Calculated properties

When tetragonal barium metatitanate (P4mm) is calculated with PBEsol, the calculated energy gap is 1.8 eV. Experimentally, it has a band gap of 3.25 eV. We ran HSE06 on Cu2ZnGeSe4 (I-4) (-4.5% biaxial strain in the (100) plane, other dimensions held) and found that its calculated energy gap is 1.3 eV. In experiments on unstrained Cu2ZnGeSe4 (I-4), the band gap is 1.38 eV (powder, diffuse reflectance). When GaAl5Sb6 (Cm) is calculated with GLLB-SC, the calculated energy gap is 1.5 eV. When TiOHCl (Pmm2) (biaxial ε_∥ = -0.8%, (001) plane) is calculated with PBEsol, the calculated energy gap is 0.0 eV.